DFT results

rubidium bromide in Pm-3m, #221, (001) biaxial strain, ε = +1%; DFT (LDA); mean electronic dielectric constant ε_∞ 3.143; long-wavelength index of refraction (isotropic average) 1.773; Δn (n_e − n_o) -0.003 [measured: unstrained RbBr (Fm-3m): refractive index = 1.553 (powder, at 589 nm, grain immersion in white light); unstrained RbBr (rock-salt, Fm-3m): electronic permittivity = 2.33 (square of optical refractive index)]
ordered Sn0.5Si0.5O2 in I4_1md, #109, lattice parameters set to SnGeO4 values; DFT (PBE) (remark: doubtful); mean electronic dielectric constant ε_∞ 4.533; long-wavelength index of refraction (isotropic average) 2.129